rhombohedral perovskite BiAlO3 by DD-r²SCANH with spin-orbit coupling → DD-r2SCANH minimum direct gap minus fundamental gap 0.02 eV
BiScS3 (space group P21/m, monoclinic) by r²SCAN+rVV10 → average volume per atom 24.4 Å³/atom
Ho2AuIn3 (space group P3m1, trigonal) by r²SCAN → average volume per atom 24.2 Å³/atom
Ho3Ge4Si (space group P-62c), neutral Si vacancy by r²SCAN (remark: 4f moments left out) → change in total cell magnetization due to one vacancy 0.00 μB
Cd3BeSe4 (space group I-42m), (102) surface by r²SCAN → ionisation energy 6.03 eV
Sr5Ta4O15 (space group P-3c1, trigonal) by HSE06 → calculated direct band gap 4.96 eV [experimental value: Sr5Ta4O15 (P-3m1): band gap = 4.75 eV (powder)]
TiSi29N40 (space group Pm, monoclinic) by r²SCAN → shear modulus G 124 GPa, elastic modulus (E) 320 GPa
orthorhombic SiS2 by HSE06+D3 → formation enthalpy -0.74 eV atom⁻¹ [experimental value: formation enthalpy = -250.6 kJ/mol (298 K)]
GaAl2As3 (space group Cc) by r²SCAN → formation enthalpy -0.56 eV atom⁻¹
rock-salt LaTe, temperature: 1500, phases: crystal by r²SCAN+rVV10 → AIMD crystal volume at 1500 K 35.80 Å³/atom
T′-La2CuO4 (space group I4/mmm) by r²SCAN+rVV10 → elongation of the Wulff polyhedron 1, flatness of the crystal's equilibrium form 1.178, ⟨γ⟩_Wulff 1.18 J m-2, formation energy of a 5 nm nanoparticle -2.792 eV atom⁻¹, Wadell sphericity of the Wulff polyhedron 0.93
WO3 (space group P21/c, monoclinic) by G0W0@r²SCAN (with r²SCAN's spin-orbit coupling added) → calculated E_g^dir (G0W0+SOC) 3.25 eV, calculated offset of the smallest direct gap above the band gap in G0W0 with SOC 0.00 eV
HgGa4As4Se (space group R3m, rhombohedral) by r²SCAN+rVV10 → formation enthalpy -0.40 eV atom⁻¹
CaFe2O4-type SrIn2O4, (101)-oriented surface by r²SCAN → E_surf 1.37 J m-2
GaTi8N4 (space group I4/m, tetragonal), neutral N vacancy (VN), N-rich conditions by r²SCAN → E_f 4.39 eV
SrTeO3 (space group P21/c, monoclinic) by HSE06 with spin-orbit coupling where it matters, at 300 K → conduction-band DOS effective mass from HSE06 2.21 m0